Computed values

Formula	Space group	System	Functional	Volume [Å^3/atom]	measured
monoclinic C₃H₆N₆O₅	P2₁/c, no. 14	under an applied pressure of 3 GPa	HSE06+D3(BJ)	8.6	C3H6N6O5 (P21/c) at ambient pressure: volume 9.64 Å³/atom (173 K, diffraction)
cubic YbPo	Fm3̄m, no. 225	-	r²SCAN	33.7	volume 35.00 Å³/atom (diffraction)